Computed values

Experiment gives Ca2NiWO6 (P21/c) a volume of 11.50 Å³/atom (diffraction). With r2SCAN+U, we obtain for monoclinic Ca2NiWO6 (C2/m, #12) an atomic volume of 12 A^3/atom.